Benchmark for SrPtSn (Pnma)

Volume. Calculations give 24.92 Å³/atom with PBE, 24.02 Å³/atom with r²SCAN+rVV10 and 24.39 Å³/atom with r2SCAN. Experiment gives 23.97 Å³/atom (diffraction).